Calculated properties

Crystal  Space group  System  measured  Functional  Theoretical direct gap E_g,dir [eV]
SD-Li2PNO2  -  -  -  HSE06@PBE  7.463
La2YLuO6  P3m1, no. 156  -  -  PBE  3.595
rutile GeO2  P42/mnm  +0.8% uniaxial strain along [100]  unstrained GeO2 (rutile, P42/mnm): band gap = 4.6 eV (single crystal, spectroscopic ellipsometry)  HSE06@PBE  3.402
Ca2AuN  Fm-3m, no. 225  -  -  r2SCAN  0.817
Cd8S4Te3Se  P3m1, no. 156  -  -  HSE06@PBE  0.852
tetragonal barium titanium oxide  -  -  smallest direct gap = 3.05 eV (tetragonal, single crystal, 298 K, from k^2 extrapolation, optical absorption edge)  LDA  1.992
In2YAlN4  P3m1, no. 156  -  -  HSE06@PBE  1.596
gallium(III) phosphide (GaP)  P6_3mc, no. 186  cell parameters taken from InP  unstrained GaP (phase not stated): smallest direct gap = 2.76 eV (first direct optical transition)  HSE03  0.384